MS2 gives BeNaSb (space group P6₃/mmc) a mean atomic volume of 23 A^3/atom. Measurements on BeNaSb (P63/mmc) find a volume of 23.10 Å³/atom (diffraction).
HISS gives BiTa₂K₃O₉ (space group P-3m1) (remark: doubtful) a hole effective mass mh* harmonically averaged over directions of 1.284 m₀.
HSE predicts that KBrF₂ (space group P6₃/mmc) has a computed direct band gap of 4.334 eV.
r2SCAN+rVV10 predicts that SnIn2Te4 (space group R-3m) has a mean atomic volume of 32 A^3/atom.
HSE predicts that GaY₄N₅ (space group Immm) has a computed band gap of 1.6 eV.
GGA-PBEsol predicts that Ta2MoN3 (space group P-62c) has a compression modulus of 322 GPa.
HSE predicts that AlCuNi₂ (space group I4/mmm) ((001)-plane biaxial strain: -1%) has a mean atomic volume of 11 A^3/atom.
SG4 predicts that Sc2GeTe (space group P63/mmc) has a ΔHf of -1.1 eV per atom.
GGA-PBEsol predicts that Y2Sc2AlN5 (space group Immm) has a ΔHf of -1.7 eV per atom.
HSE gives Cu₃K₃P₂ (space group R-3m) (at 4 GPa) a mean atomic volume of 21 A^3/atom. When Cu3K3P2 (R-3m) at ambient pressure is measured, the volume is 23.53 Å³/atom (diffraction).
PET-OMAD-S (machine-learned potential) gives Pd₃W (space group I4/mmm) a lowest zone-center optical phonon frequency (negative if imaginary) of 129.6 cm⁻¹.
HSE predicts that Sr2IrRuFe2Ge4 (space group C222) has a computed band gap of 0.0 eV.
GGA-PBEsol predicts that TaPt (space group P4/mmm) has a ρ(300 K) of 10 μΩ-cm.
r2SCAN+rVV10+SOC predicts that Pd₃TeS₃Se₂ (space group P3m1) has a ΔHf of -0.3 eV per atom.
HSE gives Ni₅Sb (space group Cmmm) a ΔHf of 0.0 eV per atom.
GGA-PBEsol gives Li₃PTe₄ (space group P-43m) a mean atomic volume of 38 A^3/atom.